Within PBE0, Ag₂LuGaSe₄ (space group I4̄) (remark: without LO-TO splitting) is found to have a top zone-centre optical mode of 238 1/cm.

LiSr2AgO4 (space group P4/mmm) (+3% uniaxial strain along [001], other dimensions held) was studied in HSEsol (remark: without LO-TO splitting), where its top zone-centre optical mode equals 623 1/cm.

Mo₂GeSi₃ (space group Amm2) was studied in PBEsol (remark: without LO-TO splitting), where its top zone-centre optical mode equals 409 1/cm.

Within r²SCAN+D3(BJ), RbMgCsF₄ (space group I4mm) (remark: without LO-TO splitting) is found to have a top zone-centre optical mode of 452 1/cm.

Au₃Ag₂ (space group C2/m) was studied in r2SCAN (remark: without LO-TO splitting), where its top zone-centre optical mode equals 149 1/cm.

Within PET-OMAD-S (machine-learned potential), Ta2Si (space group I4/mcm) (-2.4% biaxial strain in the (110) plane) (remark: without LO-TO splitting) is found to have a top zone-centre optical mode of 453 1/cm.

Li₂MgCdN₂ (space group R3m) was studied in PBEsol (remark: without LO-TO splitting), where its top zone-centre optical mode equals 526 1/cm.

CaZr₂TeO₈ (space group Cmmm) was studied in HSE06 (remark: without LO-TO splitting), where its top zone-centre optical mode equals 811 1/cm.

La₂AlInO₆ (space group R3̄) was studied in HSE06 (remark: without LO-TO splitting), where its top zone-centre optical mode equals 709 1/cm.

NaTaOCl₄ (space group C2) was studied in r²SCAN+D3(BJ) (remark: without LO-TO splitting), where its top zone-centre optical mode equals 537 1/cm.

MgGeO₃ (space group P2₁/m) was studied in SevenNet-0+D3(BJ) (machine-learned potential) (remark: without LO-TO splitting), where its top zone-centre optical mode equals 845 1/cm. Measurements on MgGeO3 (R-3) find a highest zone-centre phonon of 719 cm⁻¹ (powder, 293 K, Raman spectroscopy).

Within PBEsol, TiMoRh₃Co₃ (space group P4̄m2) (remark: without LO-TO splitting) is found to have a top zone-centre optical mode of 273 1/cm.

BaSrPH (space group P6₃mc) was studied in PBEsol (remark: without LO-TO splitting), where its top zone-centre optical mode equals 910 1/cm.

Within HSE06, GaScIn2N4 (space group Cm) (-2% biaxial strain in the (100) plane) (remark: without LO-TO splitting) is found to have a top zone-centre optical mode of 660 1/cm.

Within PET-MAD-S 1.6 (machine-learned potential), TiGe (space group P4/mmm) (remark: without LO-TO splitting) is found to have a top zone-centre optical mode of 284 1/cm.

Within PBEsol, Hf₂Cr₃Mn (space group R3̄m) (+3.6% [112̄0] uniaxial strain) (remark: without LO-TO splitting) is found to have a top zone-centre optical mode of 352 1/cm.